Computed values

| Crystal | Space group | System | Theory | Result | observed |
|---|---|---|---|---|---|
| LaAuAl3 | I4mm | Si substituting for Al (4-fold site), 1 in 15 | DFT-PBEsol | density of electronic states g(E) within roughly 0.4 eV on either side of the Fermi level 0.272 states/eV per atom | - |
| In2O2ClBr | Pmm2 | - | PBE+D3(BJ) | a 3.607 Å; cell length b 4.091 Å; c 8.388 Å; theoretical density 5.058 g/cm³; avg. NN distance r_NN 2.302 Å; average interlayer distance d 8.388 Å | - |
| orthorhombic germanium(II) selenide | - | 2D form, thickness 1 layer | HSE06@PBE | calculated direct gap E_g,dir 1.671 eV | GeSe (Pnma): smallest direct gap 1.52 eV (nanostructure, 4 layers, diffuse reflectance) |
| HfTiN | Cmmm | Pb replacing Hf, Pb doping level: 12.5% | DFT-r2SCAN | density of electronic states g(E) within roughly 0.4 eV on either side of the Fermi level 0.482 states/eV per atom | - |